First-principles data

Compound, Symmetry, Case, Functional, Remark, Volume per atom [Å3/atom], experimental value
CrTiSe2, P-31m, -, DFT (r2SCAN), doubtful, 18.7, -
BaSi (barium monosilicide), Cmcm, -, hybrid DFT (HSE06), -, 31.4, volume 30.97 Å³/atom (diffraction)
InIrZrMg, F-43m, ε_biax = -1.5% in the (001) plane, PET-OMat-S (machine-learned potential), -, 18.1, -
Cd3MgSeTe3, P3m1, -, rMS-RPBEl, -, 34.1, -
HfWSi2C4, P3m1, -, DFT-PBEsol, -, 12.1, -
InNi2Y, P6_3/mmc, -, SevenNet-0 (machine-learned potential), -, 18.0, -
SP2O6F2, P-3, -, r2SCAN+D3(BJ), -, 12.1, -
Li3Sc3Ag3Al2Ga, Imm2, -, DFT-PBEsol, -, 16.3, -
BiGaF6, R-3, +1% biaxial strain in the (11-20) plane, PET-OMAD-S (machine-learned potential), -, 16.0, -
Sn2Zn4Cd3Mg3, I4/mmm, -, r2SCAN+rVV10, -, 19.5, -
AlNaAsH, P6_3mc, -, hybrid DFT (HSE06), -, 18.7, -
Co2LaB2, I4/mmm, ε_biax = -1% in the (001) plane, DFT-PBEsol, -, 12.7, -
C15 Co2Nb, -, -, SCAN, -, 12.3, volume 12.95 Å³/atom (diffraction)
InSb, Cmcm, +2.4% biaxial strain in the (010) plane, r2SCAN-L, -, 30.0, unstrained InSb (F-43m): volume 33.85 Å³/atom (diffraction)
NaCl-type lithium hydride, -, -, DFT (LDA), -, 7.5, volume 8.16 Å³/atom (diffraction)
chalcopyrite TlCuTe2, -, -, PET-MAD-S 1.6 (machine-learned potential), -, 31.4, -
Al2AgNiRu, I4mm, ε_biax = +2.25% in the (001) plane, DFT (r2SCAN), -, 13.9, -
Si2N2O (disilicon dinitride oxide), Cmc2_1, ε_biax = -1.5% in the (010) plane, PET-OMAD-S (machine-learned potential), -, 11.7, unstrained Si2N2O (Cmc21): volume 11.82 Å³/atom (diffraction)
Ir2MnTa, P4/mmm, -, hybrid DFT (HSE06), doubtful: it relaxed to a cell whose proportions differ from the given one's by over 8%, 15.1, -
WTaC2, P-3m1, -, DFT (r2SCAN), -, 10.7, -
Pt4MoNb, Pmmm, -, r2SCAN+SOC, -, 15.4, -
CuZn2Ge, P63/mmc, -, OFR2, -, 14.9, -
Al2GaP2Sb, I-4m2, ε_biax = +1% in the (001) plane, DFT-PBEsol, -, 23.3, -
HfV2Al4, I4/mmm, -, DFT (r2SCAN), -, 15.5, -
Cd2V2O7, C2/m, -, DFT (LDA), -, 13.3, "Cd2V2O7 (P-1): volume 12.79 Å³/atom (296 K, diffraction)"
Al3ScN4, Amm2, at a pressure of 8 GPa, MACE-MPA-0 (machine-learned potential), -, 11.2, -
GaAlS2, P-6m2, -, HSE06+D3, -, 22.0, -
CrTa5, C2/m, -, PET-OMat-S (machine-learned potential), -, 17.2, -
ZnHfBi, P4/nmm, -, hybrid DFT (HSE06), -, 22.5, -
AuCaSrSb, I-4m2, -, r2SCAN+D3(BJ)-ATM, -, 28.0, -
Pb3ZnSe2Te2, R3m, -, GFN1-xTB (tight binding), -, 27.0, -
SnZrS4, Cm, -, rVV10, -, 23.5, -